compound	space group	method	cell volume per atom [Å³ per atom]	measured
zinc-blende InSb	F-43m	SevenNet-l3i5 (machine-learned potential)	37	volume = 33.98 Å³/atom (diffraction)